Task: estimate the r2SCAN meta-GGA result for monoclinic ordered FeAl1.5Ga0.5 in No. 5 (in the Ru2Al3Ga lattice).
Answer: theoretical minimum direct band gap 0.616 eV

Q: What does GW (G0W0@r2SCAN) give for AlGa3S4Cl4 in Cm?
A: The theoretical minimum direct band gap is 5.631 eV.

Task: estimate the PBE0 result for rock-salt YN in Fm-3m (+2% uniaxial strain along [001]).
Answer: theoretical minimum direct band gap 2.213 eV
When unstrained YN (Fm-3m) is measured, the smallest direct gap is 1.45 eV (powder, optical absorption edge).

Task: estimate the LAK result for orthorhombic Sc2O2Se in No. 71.
Answer: theoretical minimum direct band gap 3.171 eV

Task: estimate the evGW0@r2SCAN result for cubic AlN in No. 216 (at p = 12 GPa).
Answer: theoretical minimum direct band gap 6.985 eV
Experiment gives AlN (F-43m) a smallest direct gap of 5.93 eV (film, spectroscopic ellipsometry).

Q: What does HSE06 hybrid DFT give for monoclinic PbCd4S3Se2 in No. 12?
A: The theoretical minimum direct band gap is 1.894 eV.

Task: estimate the HSE06@PBE result for triclinic SnSiGeO6 in No. 1 ((010) in-plane biaxial strain of +2.4%).
Answer: theoretical minimum direct band gap 4.963 eV

Q: What does HSE06 hybrid DFT give for Li2O in Pnma (at 12 GPa)?
A: The theoretical minimum direct band gap is 8.773 eV and the harmonic average of the effective mass of holes over crystal directions is 1.403 m_0.